First-principles data

KBrCl₂ (R3̄m) | PBEsol | volume 39.6 Å³ per atom
MgZr₂Al (P4/mmm) | PBEsol | volume 19.9 Å³ per atom
Li₂TiF₆ (lithium hexafluorotitanate) (P3̄1m) | TM | volume 9.9 Å³ per atom [experiment: Li2TiF6 (P42/mnm): volume 10.64 Å³/atom (diffraction)]
K₃MgZnBiO₆ (C2) | HSE06 | volume 13.7 Å³ per atom
TaRuFeZn (F4̄3m) | HISS | volume 14.1 Å³ per atom
Si₂CGe (R3m) | PET-OMAD-S (machine-learned potential) | volume 15.0 Å³ per atom
La3GeS2 (Immm) | r²SCAN | volume 27.5 Å³ per atom
NaFeO₃ (R3̄) | r2SCANh | volume 10.8 Å³ per atom
Ti5Cu (P4/mmm) | r2SCAN+SOC | volume 16.3 Å³ per atom
HfZr2Pt3Zn3 (Amm2) | HSE06 | volume 17.4 Å³ per atom
ordered Ba₀.₅Ca₀.₅Se₃ (Amm2) | PBEsol+D3(BJ) | volume 27.4 Å³ per atom
LaRuSi₃ (I4mm) | HSE06 | volume 17.9 Å³ per atom
FeGaGe (F-43m) | HSEsol (remark: doubtful: a missing or small moment may come from starting with too little spin, or none) | volume 14.2 Å³ per atom
ordered CuGeS₀.₅Te₁.₅ (R3m) | r2SCAN+rVV10 | volume 21.1 Å³ per atom
CsRbSn₂O₃ (R3̄m), at 3 GPa | LDA | volume 21.5 Å³ per atom
ordered W₀.₅Mo₀.₅Si (P4mm) | HSE06 | volume 13.8 Å³ per atom
Cu₅Sb (C2/m) | PET-MAD-S 1.6 (machine-learned potential) | volume 13.4 Å³ per atom
Sc₃ZrCu₂ (P4/mmm) | PET-OMat-S (machine-learned potential) | volume 19.3 Å³ per atom
AgLaZnIn₂ (I4mm) | vdW-DF3-opt1 | volume 22.9 Å³ per atom
Ti₅S₄ (I4/m) | PBEsol | volume 15.9 Å³ per atom
LiBSiO₄ (I4̄) | MACE-MPA-0+D3(BJ) (machine-learned potential) | volume 9.5 Å³ per atom [experiment: volume 9.29 Å³/atom (diffraction)]
Y2AgSn (Fm-3m) | LDA | volume 23.4 Å³ per atom
In₃Ga₄P₆As (R3m), +1.5% biaxial strain in the (0001) plane | r²SCAN | volume 23.5 Å³ per atom
Ti₂CuPd₅ (I4/mmm) | CHGNet 0.3.0 (machine-learned potential) | volume 14.9 Å³ per atom